DFT results

GGA-PBEsol gives Cd3SSe2 (space group Immm) a volume of 21.4 Å³ per atom.

PET-OMat-S (machine-learned potential) predicts that ScTiInC (space group P-6m2) has a volume of 16.8 Å³ per atom.

r2SCAN+rVV10 predicts that boron nitride (BN) (space group P-6m2) has a volume of 8.7 Å³ per atom. In the lab, BN (F-43m) shows a volume of 5.91 Å³/atom (diffraction).

GGA-PBE gives hcp rhenium (space group P63/mmc) a volume of 14.8 Å³ per atom. Measurements on it find a volume of 14.71 Å³/atom (diffraction).